formula; symmetry; theory; remark; formation energy [eV/atom]; expt.
CdTiTa; P4/nmm, No. 129; DFT-HSE06; doubtful: it includes the strain energy of another functional's geometry; 0.0; -
Be2Si2P3As; C2; DFT (LDA); -; -0.3; -
Mg2ZrPt4Ge; P4/mmm, No. 123; OFR2; -; -0.7; -
TaRu3Ga2; P4/mmm, No. 123; DFT-r2SCAN; -; -0.5; -
Ti2VCN2; Cm, No. 8; DFT-HSE06; doubtful: it includes the strain energy of another functional's geometry; -1.0; -
HgSnCl6; R-3, No. 148; PET-MAD-S 1.6+D3(BJ) (machine-learned potential); -; -1.0; -
Rb2AuH; R-3m; PET-MAD-S 1.6 (machine-learned potential); -; -0.2; -
NaZr2PTe2; R-3m, No. 166; DFT-r2SCAN; -; -1.3; -
ZnScZr2; P4mm, No. 99; DFT-PBEsol; -; -0.2; -
Mg2HgO3; R-3m, No. 166; DFT (LDA); doubtful: it includes the strain energy of another functional's geometry; -2.2; -
YPd; Cmcm; DFT-PBEsol; -; -0.9; YPd (phase not stated): formation enthalpy -190 kJ/mol (298 K, high temperature calorimetry)
SnSbO2I; I4mm, No. 107; DFT-r2SCAN; -; -1.2; -
Ag2CuSbO4; P1, No. 1; DFT-r2SCAN; -; -0.7; -
CaCu4In; F-43m, No. 216; revTPSS; doubtful: it includes the strain energy of another functional's geometry; -0.1; -
ordered VS1.5Se0.5; Pm, No. 6; rVV10; -; -0.9; -
Hf4NbWAl6; C2/m; DFT-PBEsol; -; -0.3; -
Ag2HfBr6; P-31m, No. 162; r²SCAN+D3(BJ); -; -1.3; -
Na2La4Ta2S11O; P1, No. 1; AM05; doubtful: it includes the strain energy of another functional's geometry; -1.7; -
Hf2Sn; I4/mmm, No. 139; N12; -; -0.4; -
ZrReSn2S8; C2/m, No. 12; TM; doubtful: it includes the strain energy of another functional's geometry; -0.7; -
GaTaO4; Pnc2, No. 30; MACE-MPA-0 (machine-learned potential); -; -2.6; -
GaTe; R3m, No. 160; HSE06+D3(BJ); doubtful: it includes the strain energy of another functional's geometry; -0.4; GaTe (C2/m): formation enthalpy -78 kJ/mol (298 K, calorimetry)
Ag3NbO4; Imm2; DFT-PBEsol; -; -0.9; -
CoPt2Sn; P4/mmm; r²SCAN+rVV10; not the ground state; -0.3; -
Cu2ZnSnS4; I-42m; DFT-PBEsol; -; -0.5; Cu2ZnSnS4 (I-4): formation enthalpy -468 kJ/mol, or -0.606 eV per atom (at 298 K, by reaction calorimetry from simple sulphides)
Sr2LaAgF8; I4/mmm, No. 139; WC; -; -3.5; -
BaZrCu; P4/nmm, No. 129; mBEEF; -; 0.1; -
Fe3Mo3Pt2; R32, No. 155; DFT-r2SCAN; doubtful: it relaxed to a cell whose proportions differ from the given one's by over 8%; 0.0; -
OsSi4As4; P1, No. 1; optB88-vdW; doubtful: it includes the strain energy of another functional's geometry; -0.1; -
Pd2Si; Fm-3m, No. 225; rev-vdW-DF2; -; -0.5; Pd2Si (P-62m): formation enthalpy -240 kJ/mol (298 K)
Hf4Al2CN; P-3m1, No. 164; DFT-HSE06; doubtful: it includes the strain energy of another functional's geometry; -1.0; -
Cu2ThBr6; P-31m, No. 162; r²SCAN+D3(BJ); -; -1.4; -